Calculations on Al₇P₂As₂Sb₃ [I4̄m2, no. 119] with SCAN yield a computed bandgap of 1.13 eV.
With r2SCAN, we obtain for Ti2Co [I4/mcm] a computed bandgap of 0.00 eV. Measurements on Ti2Co (Fd-3m) find a band gap of 0 eV (a metal, no gap).